DFT results

At the PBE level, fluorite-type SrCl$_2$ (Fm$\bar{3}$m) (shear strain of +0.75% between the [110] and [001] directions) (remark: without LO-TO splitting) shows a highest optical phonon frequency at Γ of 172 cm-1.
According to PBE, NaFe4Sb12 (Im-3) (+1.5% biaxial strain in the (001) plane) has a theoretical band-gap energy of 0.00 eV. In the lab, unstrained NaFe4Sb12 (Im-3) shows a band gap of 0 eV (a metal, no gap).
At the vdW-DF2 level, SiO$_2$ (Pna2$_1$) (biaxially strained by -1.5% in the (001) plane) shows a CBM effective mass of 0.54 m_0. In experiments on SiO2 (amorphous), the electron mass is 0.5 m_e (film, tunnelling effective mass, thermally grown thin oxide, Fowler-Nordheim tunnelling).
At the LDA level, MnP-type NiSi shows a V/N of 11.5 Å³ per atom. When it is measured, the volume is 12.15 Å³/atom (diffraction).
At the PET-OMat-S (machine-learned potential) level, RuCu3 (Pmmm) shows a min. optical phonon freq. at Γ (imag. as negative) of 87.11 cm-1.
At the LDA level, a sheet of CdZnCl4 shows a conduction band minimum below the vacuum level of 4.38 eV.
At the LDA level, TaSSe (P2$_1$/m) (remark: doubtful: it includes the strain energy of another functional's geometry) shows an E − E(R3m ordering) of -3.082 meV atom⁻¹.
According to PBE, ZnAl$_2$O$_4$ spinel ((001) plane strained biaxially by +3%, remaining dimensions unchanged) has a static dielectric constant of 10.8. In the lab, unstrained ZnAl2O4 (spinel, Fd-3m) shows a static permittivity of 8.5 (ceramic, at microwave frequency).
At the HSE03 level, a two-dimensional structure of W$_2$MoS$_6$ (uniaxial Δa/a$_0$ = +1.2%, with a the shortest lattice vector) shows a theoretical direct gap E$_g$,dir of 2.213 eV.
At the PBE level, SmLa (R-3m) (+1.5% uniaxial strain along [1-100]) shows a mean lateral strain ε$_{lat}$ of -0.292 %.
At the PBE level, CdMg$_2$Sb$_2$ (P$\bar{3}$m1) shows a V/N of 27.6 Å³ per atom.
At the PBE level, Cu3Au-type MnPt$_3$ (at 6 GPa) shows a net spin moment of 1.05 Bohr magnetons per atom. Experimentally, MnPt3 (Cu3Au type, Pm-3m) at ambient pressure has a saturation moment per atom of 1.01 μB (0 K, ordered state).
According to PBEsol, La$_2$IrIn$_8$ (P4/mmm) has a density of electronic states g(E) within roughly 0.4 eV on either side of the Fermi level of 0.400 states/eV per atom.
At the PBEsol level, KAsF$_6$ (R$\bar{3}$) shows a V/N of 14.3 Å³ per atom. As measured, it has a volume of 14.17 Å³/atom (291 K, diffraction).
According to PBEsol, NiHgF$_3$ (Pm$\bar{3}$m) has a V/N of 12.8 Å³ per atom.
According to MACE-MPA-0 (machine-learned potential), TiMoAgCu$_2$ (I4mm) has a formation energy of 0.16 eV/atom.
At the vdW-DF-C09 level, CuZn$_5$O$_6$ (P3m1) shows a maximum local spin moment of 0.000 μ_B.
According to PBEsol, CuZrWO$_6$ (P4$_2$nm) has a unit cell dimension a of 4.769 angstrom, a c of 9.108 angstrom, a theoretical density of 6.967 g/cm³, an average distance from each atom to its closest neighbor of 1.949 angstrom, a d$_{min}$(O–first shell) of 1.888 angstrom and a longest center-to-vertex distance in the O coordination polyhedron of 2.108 angstrom.
At the PBE0@PBE level, wurtzite MgS (biaxially strained by -1.6% in the (0001) plane) shows a theoretical direct gap E$_g$,dir of 5.344 eV.
According to rev-vdW-DF2, Ba$_3$SeTe$_2$ (P$\bar{6}$m2) has a min. optical phonon freq. at Γ (imag. as negative) of 43.19 cm-1.
According to LDA, HgMgSeTe (R3m) has a theoretical direct gap E$_g$,dir of 0.334 eV.
According to HSE06@PBE, zinc blende HfC (remark: doubtful: the step to a band edge, which was taken from another method's bands, may not hold here) has a theoretical band-gap energy of 0.92 eV.
According to r2SCAN, rhombohedral KNbO3 (R3m) has a static dielectric constant of 33.4. As measured, KNbO3 (perovskite, Amm2) has a static permittivity of 700 (298 K).
According to PBE, bcc Co has a V/N of 11.0 Å³ per atom. As measured, Co (Fm-3m) has a volume of 11.13 Å³/atom (diffraction).
At the PBE+D3(BJ) level, TiPd$_4$AlI$_2$ (Imm2) (biaxially strained by +1.2% in the (001) plane) shows a V/N of 20.1 Å³ per atom.
According to GW (G0W0 from LDA), NaSbO$_2$ (P4mm) (biaxially strained by +1% in the (110) plane) has a theoretical band-gap energy of 2.08 eV.
At the PBEsol level, CoPtPd$_2$Si$_4$ (Pm) (under uniaxial strain of +3% in the [010] direction) shows a density of electronic states g(E) within roughly 0.2 eV on either side of the Fermi level of 0.258 states/eV per atom, an energy difference ΔE with respect to the unstrained lattice of 3.224 meV atom⁻¹ and a longitudinal stress in uniaxial tension (+) or compression (−) of 2.910 GPa.
At the r2SCAN+rVV10 level, rock salt PbSe (relaxed from Pnma) (remark: doubtful: it includes the strain energy of another functional's geometry) shows a formation energy of -0.69 eV/atom. In the lab, PbSe (Fm-3m) shows a formation enthalpy of -23.8 kcal/mol (NaCl type, 298 K).
According to r2SCAN, IrWO$_5$ (Amm2) (under uniaxial strain of +2% in the [010] direction) has a density of electronic states g(E) within roughly 0.2 eV on either side of the Fermi level of 0.230 states/eV per atom, an energy difference ΔE with respect to the unstrained lattice of 6.243 meV atom⁻¹ and a longitudinal stress in uniaxial tension (+) or compression (−) of 7.678 GPa.
According to PBEsol, Al$_2$PAs (P$\bar{4}$m2) (shear strain of +5.4% between the [100] and [001] directions) has a min. optical phonon freq. at Γ (imag. as negative) of 113.3 cm-1.
At the HSE06@PBE level, HgAl$_2$S$_4$ (I$\bar{4}$) (in the HgGa$_2$S$_4$ lattice) shows a theoretical band-gap energy of 3.11 eV.
According to r2SCAN, Sn3Ge5 (Pm) (at 1 GPa) has a longest center-to-vertex distance in the Sn coordination polyhedron of 2.783 angstrom and a relative volume change of -1.676 %.